{"compound": "orthorhombic CuSe2", "space_group": "Pnnm", "system": "biaxially strained by +1.6% in the (001) plane", "method": "PBEsol", "mean atomic volume [Å³/atom]": 19.1, "observed": "unstrained CuSe2 (Pnnm): volume 19.43 Å³/atom (diffraction)"}